## potassium tin telluride (K₂SnTe₃) (Cmce)
DFT-HSE06 results
volume: 37.3 Å³ per atom
experiment: volume = 36.01 Å³/atom (170 K, diffraction)

## cesium cobalt oxide (CsCo₃O₆) (Cmcm)
DFT-r2SCAN results
volume: 14.3 Å³ per atom

## CaFe2O4-type BaEr₂O₄
DFT-HSE06 results
volume: 15.1 Å³ per atom

## rhodium germanide (Rh₂Ge) (Fm3̄m)
DFT-r2SCAN results
volume: 15.4 Å³ per atom
experiment: Rh2Ge (Pnma): volume = 13.73 Å³/atom (diffraction)

## C4 K2 N4 Pt1 (Pccn)
r2SCAN+rVV10 results
volume: 18.8 Å³ per atom
experiment: volume = 19.88 Å³/atom (diffraction)

## sodium lithium nickel oxide (Na₂LiNi₃O₆) (P1̄)
r2SCAN+U+rVV10 results
volume: 9.3 Å³ per atom

## CaNd₅In₃ intermetallic (P6̄2m)
DFT-r2SCAN results
volume: 31.0 Å³ per atom

## ThCr2Si2-type BaRu₂As₂, NSP calculation
r2SCAN+rVV10 results
volume: 21.1 Å³ per atom

## TaNiAl intermetallic (F4̄3m)
DFT-r2SCAN results
volume: 15.7 Å³ per atom

## SrSc4Pd5 (P4/mmm)
DFT-r2SCAN results
volume: 19.2 Å³ per atom

## As1 S1 Si1 (P1̄)
DFT-r2SCAN results
volume: 24.7 Å³ per atom

## F2 Ge1 I2 (C2/c)
r2SCAN+rVV10 results
volume: 27.8 Å³ per atom

## Mn₂SiO₄ olivine
r2SCANh results
volume: 11.5 Å³ per atom
experiment: volume = 11.62 Å³/atom (diffraction)

## orthorhombic Sc₂W₃O₁₂
DFT-r2SCAN results
volume: 18.4 Å³ per atom
experiment: volume = 18.19 Å³/atom (11 K, diffraction)

## TiCo₂Be intermetallic (Fm3̄m)
DFT-r2SCAN results
volume: 10.6 Å³ per atom

## calcium cadmium arsenide (CaCd₂As₂) (P3̄m1)
DFT-r2SCAN results
volume: 24.2 Å³ per atom
experiment: volume = 23.99 Å³/atom (diffraction)

## NbB (P63/mmc)
DFT-r2SCAN results
volume: 12.2 Å³ per atom
experiment: NbB (Cmcm): volume = 11.39 Å³/atom (diffraction)

## CaGe7P10 (P1)
DFT-r2SCAN results
volume: 21.8 Å³ per atom

## Ag₈Al₃ intermetallic (C2/m)
DFT-r2SCAN results
volume: 16.6 Å³ per atom

## Cd3Zn12MnSe16 (I-43m)
DFT-r2SCAN results
volume: 23.9 Å³ per atom

## As1 La1 Ni2 Sb1 (P4/nmm)
DFT-r2SCAN results
volume: 18.7 Å³ per atom

## Ag1 Cd2 S2 Sc1 Se2 (Cm)
r2SCAN+rVV10 results
volume: 26.0 Å³ per atom

## H1 Sb2 Zr2 (C2/m)
r2SCAN+rVV10 results
volume: 19.2 Å³ per atom

## cesium calcium hydride (Cs₄Ca₃H₁₀) (I4/mmm)
DFT-r2SCAN results
volume: 21.1 Å³ per atom

## CaCu₄Ga₂ intermetallic (I4/mmm)
DFT-r2SCAN results
volume: 14.8 Å³ per atom

## barium bismuth oxide (Ba₈Bi₄O₁₇) (Cm)
r2SCAN+rVV10 results
volume: 17.7 Å³ per atom

## chromium titanium selenide (Cr₂TiSe₄) (C2/m)
DFT-r2SCAN results
volume: 20.3 Å³ per atom

## silver zinc gallium telluride (AgZnGaTe₃) (C222)
r2SCAN+rVV10 results
volume: 29.5 Å³ per atom

## Lu7TiNb8C16 (P-1)
DFT-r2SCAN results
volume: 12.3 Å³ per atom

## rubidium thallium selenide (RbTlSe₃) (Cmc2₁)
DFT-r2SCAN results
volume: 32.3 Å³ per atom

## rubidium strontium cadmium iodide (Rb₂₄SrCd₇I₄₀) (I4̄m2)
HSEsol results
volume: 44.0 Å³ per atom

## 14H-SiC (P3m1)
DFT-r2SCAN results
volume: 10.3 Å³ per atom
experiment: volume = 10.35 Å³/atom (diffraction)